First-principles data

hcp Sr (P63/mmc) | r²SCAN | resistivity from phonons at 300 K (in the basal plane): 12.72 μΩ cm | electron-phonon coupling constant λ: 0.082 | electrons' mean free path at 300 K: 27.95 nm [experiment: Sr (Fm-3m): resistivity 13.4 μΩ cm (298 K)]
RhAgCu2 (P4/mmm) | PBEsol | elastic Debye temperature: 286.5 K
CrB-type niobium monoboride, +1% uniaxial strain along [010], other dimensions held | SevenNet-0 (machine-learned potential) | energy relative to the unstrained cell: 1.246 meV/atom | uniaxial stress, positive in tension: 3.430 GPa
ZrVSi2 (P4/mmm) | r²SCAN | resistivity at 300 K: 98.2 μΩ cm
cadmium germanium nitride (R3m) | LDA (remark: without LO-TO splitting) | top optical phonon: 831 cm⁻¹
Nb2AlC MAX phase (P63/mmc) | PBE | volume: 14.7 Å³ per atom
CsCl-type IrAl, at 5 GPa | PBE (remark: without LO-TO splitting) | top optical phonon: 292 cm⁻¹
ordered Ga0.5In0.5P (P3m1) | PBEsol+D3 | hole mass (harmonic mean over directions): 0.190 m_e
trigonal barium silicide | r²SCAN | resistivity from phonons at 300 K (in the basal plane): 27.96 μΩ cm | resistivity from phonons at 300 K (along c): 49.28 μΩ cm | electron-phonon coupling constant λ: 0.362 | electrons' mean free path at 300 K: 9.032 nm
gamma-titanium monoaluminide, at 6 GPa | PBE | lowest optical phonon at the zone centre (negative if imaginary): 280.6 cm⁻¹
Ba3Li (Fm-3m) | PBE | density of states within about 0.4 eV of the Fermi level: 1.547 states/eV per atom
AlYO3 (P3m1) | PBE | energy of formation: -2.99 eV per atom [experiment: AlYO3 (perovskite, Pnma): formation enthalpy -1813.4 kJ/mol (298 K)]
zincite (zinc monoxide), +1% biaxial strain in the (0001) plane | r²SCAN | theoretical band gap: 1.23 eV [experiment: unstrained ZnO (P63mc): band gap 3.4 eV (298 K)]
ordered Sn0.5Ge0.5O2 (Cmmm) | PBEsol on HSE06 bands + spin-orbit coupling | electron mobility at 300 K (mean over directions): 384.9 cm²/(V s)
TiTaNb2N4 (P4mm) | PBEsol | bulk modulus: 329 GPa
AgNiSn2 (P-3m1) | PBEsol | density: 8.682 g/cm³ | mean distance to the nearest neighbour: 2.621 Å | lattice constant a: 4.076 Å | lattice constant c: 5.369 Å | mean distance from the Ni site to its 8 nearest neighbours: 2.621 Å
stishovite (silicon(IV) oxide) | PBEsol | volume: 7.9 Å³ per atom [experiment: volume 7.77 Å³/atom (300 K, diffraction)]
ZrInN2 (P4/mmm), 1 + 1 superlattice | MACE-MPA-0 (machine-learned potential) | energy of formation: -0.58 eV per atom
boron nitride (P-6m2), -4.5% biaxial strain in the (0001) plane | LDA (remark: doubtful) | hole mass (harmonic mean over directions): 0.835 m_e
AlB2-type niobium diboride | r²SCAN (remark: doubtful) | density of states within about 0.4 eV of the Fermi level: 0.300 states/eV per atom
ordered K0.25Li0.75Br (Pm-3m) | PBE+D3 (remark: doubtful: the cell and its end members may not have kept one structure) | energy of mixing from LiBr and KBr in the Fm-3m structure: 144.2 meV/atom
rock-salt CaS (Fm-3m), at 1 GPa | HSE06@PBE | theoretical smallest direct gap: 4.379 eV [experiment: CaS (NaCl type, Fm-3m) at ambient pressure: smallest direct gap 5.34 eV (single crystal, 2 K, direct gap at X point)]
vacancy-ordered double perovskite cesium hexaiodotellurate(IV), at 0.5 GPa | MACE-MPA-0 (machine-learned potential) (remark: without LO-TO splitting) | top optical phonon: 150 cm⁻¹
TaCo2Ag (P4/mmm) | PBE | volume: 13.6 Å³ per atom